Comparing methods with experiment: volume

K3ErCl6 (P21/c): calculated: r²SCAN+rVV10 28.6 Å³/atom | expt.: 29.79 Å³/atom (diffraction)
Ba2Nb6O15(TeO3)2 (C2/m): calculated: r²SCAN 14.77 Å³/atom | expt.: 14.57 Å³/atom (diffraction)
C6H3Br3O2 (P212121): calculated: r²SCAN+rVV10 14.07 Å³/atom | expt.: 14.42 Å³/atom (120 K, diffraction)
Ba3SrSb2O9 (P-1): calculated: r²SCAN 16.4 Å³/atom | expt.: 16.27 Å³/atom (298 K, diffraction)